rhombohedral In2 Se1 Te1 [R3m]
functional: PBE+D3(BJ)
ΔEf: -0.36 eV per atom

cubic Ag6 I8 Li1 Na1 [F-43m]
functional: SCAN
remark: doubtful: it includes the strain energy of another functional's geometry
ΔEf: -0.65 eV per atom

MgZnSe2 [R3m]
functional: PBEsol+D3(BJ)
remark: doubtful: it includes the strain energy of another functional's geometry
ΔEf: -0.87 eV per atom

rhombohedral Pb4 Sn1 Te5 [R-3m]
functional: PET-OMat-S (machine-learned potential)
ΔEf: -0.39 eV per atom

In1 Sb1 Te3, freestanding sheet
functional: DFT-LDA
remark: doubtful: it includes the strain energy of another functional's geometry
ΔEf: -0.09 eV per atom

Sb4Se3Te3, sheet
functional: PBEsol+D3(BJ)
remark: doubtful: it includes the strain energy of another functional's geometry
ΔEf: -0.02 eV per atom

Hf2NbZr3C3N3 [P31m]
functional: r2SCAN meta-GGA
remark: doubtful: it includes the strain energy of another functional's geometry
ΔEf: -1.33 eV per atom

orthorhombic Co1 Nb1 Ru1 Ti1 [Imma]
functional: WC
remark: doubtful: it includes the strain energy of another functional's geometry
ΔEf: -0.33 eV per atom

orthorhombic Ba2 Cu1 O3 [Immm]
functional: PBE+D3(BJ)
remark: doubtful: it includes the strain energy of another functional's geometry
ΔEf: -2.01 eV per atom

monoclinic Co1 Cu1 Ti2 [P2_1/m]
functional: PET-OMat-S (machine-learned potential)
ΔEf: -0.17 eV per atom

monoclinic Au3 Cu1 Sn4 [C2/m]
functional: PET-OMAD-S (machine-learned potential)
ΔEf: -0.17 eV per atom

monoclinic Ge1 O4 Si1 [Cc]
functional: DFT (PBE)
ΔEf: -2.20 eV per atom

cubic Ag1 Cl6 Cs1 K1 Sb1 [F-43m]
functional: DFT (PBE)
remark: doubtful: it includes the strain energy of another functional's geometry
ΔEf: -1.29 eV per atom

tetragonal Al1 La2 O12 Sc3 Y2 [P-4]
functional: DFT (PBEsol)
ΔEf: -3.50 eV per atom

ZrTiPt2Si2 [Pmn21]
functional: r2SCAN meta-GGA
ΔEf: -1.15 eV per atom

rhombohedral In2 S1 Se1 [R3m], freestanding sheet, layer number N = 1
functional: DFT (PBE)
remark: doubtful: it includes the strain energy of another functional's geometry
ΔEf: -0.53 eV per atom

trigonal C3 Hf1 Ta2 [P-3m1]
functional: DFT-LDA
remark: doubtful: it includes the strain energy of another functional's geometry
ΔEf: -0.82 eV per atom

rhombohedral Ni1 Si4 Ti1 [R-3m]
functional: RPBE
remark: doubtful: it includes the strain energy of another functional's geometry
ΔEf: -0.28 eV per atom

cubic cesium fluorosilicate [Fm-3m]
functional: DFT (PBEsol)
ΔEf: -3.18 eV per atom
expt.: formation enthalpy = -2801 kJ/mol (298 K)

LiNbO3-type lithium tantalate
functional: DFT-LDA
remark: doubtful: it includes the strain energy of another functional's geometry
ΔEf: -3.03 eV per atom
expt.: formation enthalpy = -1416 kJ/mol (rhombohedral, powder, 298 K, oxide melt solution calorimetry with thermochemical cycle)

B6P5N [Cm]
functional: DFT (PBEsol)
ΔEf: -0.40 eV per atom

PdSeS [P213]
functional: DFT (PBEsol)
remark: doubtful: it includes the strain energy of another functional's geometry
ΔEf: -0.27 eV per atom

MgZnNF [P-6m2]
functional: PBEsol+D3
remark: doubtful: it includes the strain energy of another functional's geometry
ΔEf: -1.31 eV per atom

β-silicon nitride
functional: DFT (PBE)
remark: doubtful: it includes the strain energy of another functional's geometry
ΔEf: -1.10 eV per atom
expt.: formation enthalpy = -828 kJ/mol, or -1.226 eV/atom (powder, 298.15 K, fluorine combustion calorimetry)

trigonal Pb3 Se1 Te2 [P-3m1]
functional: PET-OMat-S (machine-learned potential)
ΔEf: -0.46 eV per atom

scheelite-type potassium pertechnetate
functional: SevenNet-l3i5 (machine-learned potential)
ΔEf: -1.70 eV per atom
expt.: formation enthalpy = -1.788 eV/atom (298 K)

RbF [Fm-3m]
functional: DFT (PBEsol)
remark: doubtful: it includes the strain energy of another functional's geometry
ΔEf: -2.86 eV per atom
expt.: formation enthalpy = -557.7 kJ/mol (298 K)

rhombohedral Pb7 S6 Se1 [R-3m]
functional: PET-OMat-S (machine-learned potential)
ΔEf: -0.55 eV per atom

rhombohedral S1 Sb2 Te2 [R3m], freestanding sheet, layer number N = 1
functional: DFT-LDA
remark: doubtful: it includes the strain energy of another functional's geometry
ΔEf: -0.09 eV per atom

ReFe3 [P63/mmc]
functional: DFT (PBE)
remark: doubtful: it includes the strain energy of another functional's geometry
ΔEf: 0.01 eV per atom

Si3Ge2Sn [P3m1]
functional: DFT (PBEsol)
ΔEf: 0.08 eV per atom

GeSSe [P2/m]
functional: PBE+D3(BJ)
ΔEf: -0.25 eV per atom